Calculated properties

LDA gives Nb2WAlC2 (P6_3mc, hexagonal) a volume of 12.7 Å³ per atom. r2SCAN predicts that Ti2HgI2Br2 (C2/m, monoclinic) has a density of 5.427 g/cm³, a mean distance to the nearest neighbour of 2.826 Å, a lattice constant a of 19.12 Å, a lattice constant b of 3.599 Å, a lattice constant c of 6.352 Å and a β of the conventional cell of 96.34 °. HSE06 gives WMoRu4Cu2 (Amm2, orthorhombic) a density of states within about 0.2 eV of the Fermi level of 0.640 states/eV per atom. vdW-DF3-opt1 predicts that zirconium monotelluride (P4/nmm, tetragonal) (biaxial ε∥ = +2.4%, (001) plane) (remark: without LO-TO splitting) has a top optical phonon of 181 cm⁻¹. HSE06 predicts that Sn2PbSi (P-6m2, hexagonal) (-2% uniaxial strain parallel to [0001]) (remark: doubtful) has a density of states within about 0.2 eV of the Fermi level of 0.119 states/eV per atom. PBEsol gives BaMgCu2 (R-3m, rhombohedral) (lattice parameters set to BaMgAu2 values) a density of states within about 0.2 eV of the Fermi level of 0.555 states/eV per atom, a mean Fermi velocity of 5.467 10⁵ m/s, a Drude plasma energy (mean over directions) of 4.578 eV, a Drude plasma energy (in the basal plane) of 5.124 eV, a Drude plasma energy (along c) of 3.218 eV and a resistivity times mean free path, ρλ (mean over directions) of 15.31 10⁻¹⁶ Ω m². PET-OMAD-S (machine-learned potential) gives L10 PdZn (P4/mmm, tetragonal) a volume of 13.7 Å³ per atom. Experiment gives PdZn (P4/mmm) a volume of 14.06 Å³/atom (diffraction). PBEsol gives MgCdTe2 (Pmc2_1, orthorhombic) a volume of 33.8 Å³ per atom. r2SCAN predicts that BaLa2Se3 (P-3m1, trigonal) has an energy of formation of -2.28 eV per atom. HSE06 gives La2Ge2Se (R-3m, rhombohedral) (at p = 4 GPa) a calculated band gap of 0.00 eV. r²SCAN0 predicts that CsAgS (P4/nmm, tetragonal) has a calculated band gap of 2.89 eV. MACE-MPA-0 (machine-learned potential) gives Sr3CaS2O2 (P4/mmm, tetragonal) a bulk modulus of 59 GPa. PBEsol gives defect chalcopyrite CdIn2Te4 (I-4) (at 1 GPa) a volume of 33.3 Å³ per atom. Experiment gives CdIn2Te4 (I-4) at ambient pressure a volume of 34.10 Å³/atom (diffraction). HSE06 gives VB4 (C2/m, monoclinic) a density of states within about 0.4 eV of the Fermi level of 0.251 states/eV per atom. OFR2 predicts that BaCu4As2 (R-3m) has a volume of 17.4 Å³ per atom. When it is measured, the volume is 18.09 Å³/atom (diffraction). r2SCAN predicts that GaAlB2N4 (Amm2, orthorhombic) (biaxial ε∥ = -1.5%, (001) plane) has a lattice constant a of 2.771 Å, a lattice constant b of 5.536 Å, a lattice constant c of 8.427 Å, a density of 4.480 g/cm³, a mean distance to the nearest neighbour of 1.683 Å and a shortest distance from Ga to its first shell of neighbours of 1.879 Å. HSE06 predicts that MoCoRh5Ge (Pmmm, orthorhombic) has a calculated band gap of 0.00 eV. PBEsol gives cesium hexafluorotitanate (Fm-3m, cubic) an onset of strong absorption (10 per μm) of 5.296 eV, a reflectance at 589 nm of 5.883 %, a refractive index at 589 nm of 1.640, an extinction coefficient at 589 nm of 0.000, a refractive index at 193 nm of 1.518 and an extinction coefficient at 193 nm of 0.345. PBEsol gives Y3AlN4 (R3m, rhombohedral) a calculated smallest direct gap of 2.287 eV. r2SCAN gives KAlTe2 (C2, monoclinic) a volume of 42.9 Å³ per atom. r2SCAN gives gallium vanadate (P2/c, monoclinic) (lattice parameters set to GaTaO4 values) a lowest optical phonon at the zone centre (negative if imaginary) of -54.94 cm⁻¹. PBEsol gives Cd4HgSe2Te3 (R3m) (remark: without LO-TO splitting) a top optical phonon of 182 cm⁻¹. LDA predicts that CoRhFeGa (Pmmm, orthorhombic) has a volume of 11.9 Å³ per atom. LDA predicts that Ta2MoAlN2 (P4/nmm, tetragonal) has a volume of 11.9 Å³ per atom. HSE06 predicts that BeZn2CdTe4 (P-42m, tetragonal) (lattice parameters set to BeMgZn2Te4 values) has a calculated band gap of 2.27 eV. HSE06 gives VRhZn (P4/nmm, tetragonal) a density of states within about 0.4 eV of the Fermi level of 0.414 states/eV per atom. HSE06 predicts that Pb2Nb2O7 (C2/m) (on the lattice of Sn2Nb2O7) has a calculated band gap of 3.67 eV. SCAN+rVV10 predicts that KAgF2 (R-3m, rhombohedral) has a volume of 19.9 Å³ per atom. MACE-MPA-0 (machine-learned potential) gives Ga2Al2N3P (Cmm2) a bulk modulus of 122 GPa. PBEsol predicts that LaGa6AlN8 (P-42m, tetragonal) has an elastic constant C13 of 136.4 GPa, an elastic constant C33 of 220.8 GPa, an elastic constant C44 of 63.55 GPa, a Poisson's ratio (Hill average) of 0.336, a longitudinal speed of sound in a polycrystal of 6.495 km/s and a transverse speed of sound in a polycrystal of 3.226 km/s. N12 predicts that TaNi6Cd (P4/mmm, tetragonal) has an energy of formation of -0.20 eV per atom. r2SCAN predicts that SnGe7Si4 (P1, triclinic) (biaxial ε∥ = +0.8%, (001) plane) has a volume of 23.0 Å³ per atom.